{"formula": "Sc4NCl6", "sg": "#55", "xc": "DFT-r2SCAN", "volume [Å³/atom]": 22.2}
{"formula": "FeCrN2", "sg": "#122", "xc": "DFT-r2SCAN", "volume [Å³/atom]": 10.8}
{"formula": "YNiAu", "sg": "#12", "xc": "DFT-r2SCAN", "volume [Å³/atom]": 18.7}
{"formula": "BaNiRhP2", "sg": "#119", "xc": "DFT-r2SCAN", "volume [Å³/atom]": 19.3}
{"formula": "CuNiTeO6", "sg": "#102", "xc": "r2SCAN+U", "volume [Å³/atom]": 10.2}
{"formula": "Ca2RhIr3Ga4", "sg": "P-4m2", "xc": "DFT-r2SCAN", "volume [Å³/atom]": 18.1}
{"formula": "Sc2TaAg", "sg": "#123", "xc": "DFT-r2SCAN", "volume [Å³/atom]": 20.0}
{"formula": "Zr3Pd2CuAl3", "sg": "#189", "xc": "DFT-r2SCAN", "volume [Å³/atom]": 17.3}
{"formula": "MnZrI6", "sg": "P-31c", "xc": "r2SCAN+U+rVV10", "volume [Å³/atom]": 37.7}
{"formula": "C18H12N4O4", "sg": "P-1", "experiment": "volume = 10.31 Å³/atom (298 K, diffraction)", "xc": "r2SCAN+rVV10", "volume [Å³/atom]": 9.4}
{"formula": "Tl4Y3UTe8", "sg": "#166", "xc": "r2SCAN+rVV10", "volume [Å³/atom]": 34.6}
{"formula": "Ti2VCo", "sg": "#123", "xc": "DFT-r2SCAN", "volume [Å³/atom]": 14.5}
{"formula": "Nb18P3O50", "sg": "#1", "xc": "DFT-r2SCAN", "volume [Å³/atom]": 13.6}
{"formula": "Cu2Ti3Sb(PO4)6", "sg": "R3", "xc": "r2SCAN+U", "volume [Å³/atom]": 12.6}
{"formula": "K3BrF2", "sg": "#71", "xc": "r2SCAN+rVV10", "volume [Å³/atom]": 24.6}
{"formula": "V12Rh3Ga", "sg": "#47", "xc": "DFT-r2SCAN", "volume [Å³/atom]": 13.4}
{"formula": "La2Zn3Ga", "sg": "#69", "xc": "DFT-r2SCAN", "volume [Å³/atom]": 23.3}
{"formula": "Mg2In6Sn", "sg": "#2", "xc": "DFT-r2SCAN", "volume [Å³/atom]": 25.2}
{"formula": "TiV4Mn5", "sg": "#123", "xc": "DFT-r2SCAN", "volume [Å³/atom]": 13.2}
{"formula": "BaAg2Cl6", "sg": "#71", "xc": "r2SCAN+rVV10", "volume [Å³/atom]": 26.0}
{"formula": "YAu2ZnGa2", "sg": "#164", "xc": "DFT-r2SCAN", "volume [Å³/atom]": 18.6}
{"formula": "Mg4Pd2Sn5", "sg": "#10", "xc": "DFT-r2SCAN", "volume [Å³/atom]": 21.5}
{"formula": "La3P2Te", "sg": "P-3m1", "xc": "r2SCAN+rVV10", "volume [Å³/atom]": 29.5}
{"formula": "Mg4Rh3Ag", "sg": "#166", "xc": "DFT-r2SCAN", "volume [Å³/atom]": 15.3}